Simulation summary

compound  symmetry  functional  incompressibility [GPa]  lab value
SnTe3  C2/m, monoclinic  r2SCAN+rVV10  39  -
Ba3HfSnSe4S3  P63, hexagonal  r2SCAN+rVV10  30  -
cubic Ag2MoO4  -  r2SCAN+U  84  -
TiTa15Pt16Ga16  I-43m  r2SCAN  191  -
YB3O6  P1, triclinic  r2SCAN  61  -
Ti3CuAu2  P4/nmm, tetragonal  r2SCAN  152  -
Na2AgSb  Cmcm, orthorhombic  r2SCAN  27  -
TcSi15N32  R-3  r2SCAN  343  -
Rb2BiSbTe4  R-3m  r2SCAN+rVV10  30  -
NiPt6Ga2  C2/m, monoclinic  r2SCAN  218  -
high-pressure (VO)2P2O7  -  r2SCAN  72  -
HfBeGe  P63/mmc, hexagonal  r2SCAN  145  -
HfSiO4  Cmcm  r2SCAN  118  -
Li2Nb3Ga7O2  Pmma, orthorhombic  r2SCAN  124  -
CrB-type TaB  -  PBEsol  303  bulk modulus 302 GPa (compression measurement)
Pb4CdTe5  I4/m, tetragonal  r2SCAN+rVV10  46  -
Zr3Co4Al8  Fm-3m, cubic  r2SCAN  144  -
Be8Hg2Po7Te3  P1  r2SCAN  49  -
ScGaTeO6  P42nm  r2SCAN+rVV10  205  -
Ti13Ir4Pd15N6  Pm-3m, cubic  PBEsol  233  -
Pd5Pb3  Pmmn, orthorhombic  r2SCAN  114  -
TiTa3O6  R-3, rhombohedral  r2SCAN  172  -
Ho3PON4  I4/mcm, tetragonal  r2SCAN+rVV10  201  -
Rh2Sn3S3  R-3, rhombohedral  r2SCAN+rVV10  108  -
Rb9Sc8O16  Cmmm, orthorhombic  r2SCAN+rVV10  26  -
Hf2AuC  Cmcm, orthorhombic  r2SCAN  181  -
CuHf3S6  P31m, trigonal  PBEsol  57  -
CsBa3Nb4O13  P4/mmm, tetragonal  r2SCAN  99  -
Cd5Te4Se  P3m1, trigonal  r2SCAN+rVV10  44  -
Na4Ni7O16  P-1, triclinic  PBEsol  83  -
Ag7Au2  P-31m, trigonal  r2SCAN  114  -
Co4(HPO2Cl)(H2PO2)3Cl4·4H2O  P1, triclinic  r2SCAN+U+rVV10  17  -